In the lab, unstrained BaCu2SnSe4 (orthorhombic, Ama2) shows a band gap of 1.72 eV. With HSEsol, we obtain for barium copper tin selenide (BaCu2SnSe4) (Ama2) (biaxially strained by -3% in the (001) plane, cell otherwise fixed) a calculated VBM–CBM gap of 1.42 eV. With DFT (LDA), we obtain for VPtNi (Imm2) (-1% strain applied along the [100] axis) a calculated VBM–CBM gap of 0.00 eV. Calculations on InScAl2N4 (P3m1) (at p = 9 GPa) with hybrid DFT (HSE06) yield a calculated VBM–CBM gap of 2.82 eV. Calculations on In2GaAlO6 (R3) (under biaxial strain of +1% in the (11-20) plane) with DFT-PBEsol yield a calculated VBM–CBM gap of 1.94 eV. With DFT-PBEsol, we obtain for TiV2MoN4 (P-3m1) (P-3m1 ordered phase, 18% dissimilar pairs) a calculated VBM–CBM gap of 0.00 eV. Calculations on MoSi4C5 (P3m1) (+1.5% strain applied along the [0001] axis) with GFN1-xTB (tight binding) yield a calculated VBM–CBM gap of 0.00 eV. In experiments on LiCl (Fm-3m), the optical gap is 8.6 eV (lowest absorption peak). With DFT-PBE, we obtain for rock-salt lithium chloride (Fm-3m) a calculated VBM–CBM gap of 6.26 eV. Calculations on trisodium orthovanadate (Na3VO4) (I-42m) with DFT (r2SCAN) yield a calculated VBM–CBM gap of 4.33 eV. With DFT-PBE, we obtain for ordered AlP0.8As0.2 (I-4m2) a calculated VBM–CBM gap of 1.53 eV. When unstrained BN (hexagonal (h-BN), P63/mmc) is measured, the band gap is 5.8 eV (reflection). With HSE06@PBE, we obtain for h-boron nitride (biaxially strained by +2% in the (0001) plane, cell otherwise fixed) a calculated VBM–CBM gap of 4.59 eV. Experiment gives unstrained Cs2SnBr3I3 (cubic, Fm-3m) a band gap of 1.43 eV. With DFT-PBE, we obtain for Cs2SnBr3I3 (Fmm2) (biaxially strained by +2.4% in the (100) plane, cell otherwise fixed) a calculated VBM–CBM gap of 0.68 eV. Calculations on Pb2TiHfO6 (P4/mmm) with vdW-DF-cx yield a calculated VBM–CBM gap of 1.69 eV. With DFT-PBEsol, we obtain for Ta3Ge2Si4 (C2) a calculated VBM–CBM gap of 0.00 eV. Calculations on Sc2InGaN4 (I4/mmm) with DFT-PBE (remark: doubtful: the gap is so narrow that the bands may be crossed or inverted) yield a calculated VBM–CBM gap of 0.14 eV. Calculations on GaAl3As3Sb (Ima2) with hybrid DFT (HSE06) yield a calculated VBM–CBM gap of 1.31 eV. With DFT (LDA), we obtain for Ta3MoC4 (Pm-3m) a calculated VBM–CBM gap of 0.00 eV. With PBE+D2, we obtain for MnFe2Co (Pmmm) (remark: doubtful) a calculated VBM–CBM gap of 0.00 eV. Calculations on In3GaSe3S (P3m1) (under biaxial strain of +1.5% in the (0001) plane) with PBE+D4 yield a calculated VBM–CBM gap of 0.19 eV. With rSCAN, we obtain for PdMoTe4 (P2/m) a calculated VBM–CBM gap of 0.00 eV. Calculations on TiPtSi (F-43m) with TASK yield a calculated VBM–CBM gap of 1.21 eV. Calculations on InFeO3 (R32) with DFT-PBE yield a calculated VBM–CBM gap of 0.83 eV. Experimentally, GaAlO3 (alloy, R-3c) has a band gap of 6.45 eV (film, XPS energy-loss onset). Calculations on GaAlO3 (Cm) with GW (G0W0@PBEsol) yield a calculated VBM–CBM gap of 5.11 eV. Calculations on NbMo3 (Cmmm) (-1% uniaxial strain along [010]) with SCAN yield a calculated VBM–CBM gap of 0.00 eV. Calculations on InGaAl2P3As (Amm2) (Amm2 order with 50% unlike pairs) with HSE06@PBE yield a calculated VBM–CBM gap of 1.77 eV. With WC, we obtain for CoRhNiAl3 (P3m1) a calculated VBM–CBM gap of 0.00 eV. Calculations on CuAu-ordered Ga0.5Al0.5N (P-4m2) (under biaxial strain of +3% in the (110) plane) with hybrid DFT (HSE06) yield a calculated VBM–CBM gap of 3.80 eV. With HSE06@PBE, we obtain for InAl2P3 (Imm2) a calculated VBM–CBM gap of 2.22 eV. Calculations on Y3AlN4 (Cm) with HSE06@PBE yield a calculated VBM–CBM gap of 2.86 eV. Calculations on Sc3In2GaN6 (R3) with DFT-PBEsol yield a calculated VBM–CBM gap of 1.59 eV. Calculations on CsAuSe (Cmcm) with HSE06@PBE yield a calculated VBM–CBM gap of 2.56 eV. With GW (G0W0@LDA), we obtain for tetragonal lead(II) titanate (P4mm) a calculated VBM–CBM gap of 3.20 eV. With DFT-PBEsol, we obtain for Pd3Sn (Pmmn) (under biaxial strain of +1.6% in the (100) plane) a calculated VBM–CBM gap of 0.00 eV.